Computed values

Compound  Symmetry  System  Functional  Remark  Highest Γ-point phonon frequency [cm⁻¹]  observed
intermetallic Ti<sub>3</sub>TaIn<sub>2</sub>  P4/mmm  external pressure of 2.5 GPa  MACE-MPA-0 (machine-learned potential)  without LO-TO splitting  229  -
CsNaCd2Sb2  P-3m1  -  HSE06 hybrid DFT  without LO-TO splitting  167  -
scheelite-type ScVO<sub>4</sub>  I4<sub>1</sub>/a  -1.5% isotropic strain within the (001) plane  DFT (PBEsol)  without LO-TO splitting  839  unstrained ScVO4 (I41/a): highest zone-centre phonon = 826.1 cm⁻¹ (powder, Raman)
ilmenite-type ZnTiO<sub>3</sub>  -  -  r2SCAN meta-GGA  without LO-TO splitting  705  -
titanium tungsten silicide TiWSi  Pnma  -  PET-OMat-S (machine-learned potential)  without LO-TO splitting  444  -
ordered Al<sub>0.6</sub>Ga<sub>0.4</sub>As  R3m  -  r2SCAN meta-GGA  without LO-TO splitting  387  -
Li<sub>2</sub>SiTe<sub>3</sub>  Cc  -  SevenNet-l3i5 (machine-learned potential)  without LO-TO splitting  394  -
intermetallic MgTiPtIr  F-43m  -  DFT (PBEsol)  without LO-TO splitting  329  -